We ran PBEsol on β-Co and found that its bulk modulus is 241 GPa. Measurements on Co (Fm-3m) find a bulk modulus of 182 GPa (300 K).

We ran PET-OMat-S (machine-learned potential) on Ta7Mo (I4/mmm) and found that its bulk modulus is 191 GPa.

When Te2As2Se (R-3m) is calculated with PET-MAD-S 1.6+D3(BJ) (machine-learned potential), the bulk modulus is 31 GPa.

When Ag3Rh3Ir6Al4 (Cm) is calculated with r2SCAN, the bulk modulus is 218 GPa.

When SrPdNiAl5 (Imm2) is calculated with r2SCAN, the bulk modulus is 83 GPa.

We ran PBEsol on Ba2Al2O5 (P4/mmm) (under 20 GPa pressure) and found that its bulk modulus is 222 GPa.

We ran HSE06 on ZrTiNi2Si2 (R3m) (on the lattice of ZrTiPt2Si2) and found that its bulk modulus is 75 GPa.

We ran r2SCAN on chalcopyrite BeGeN2 and found that its bulk modulus is 207 GPa.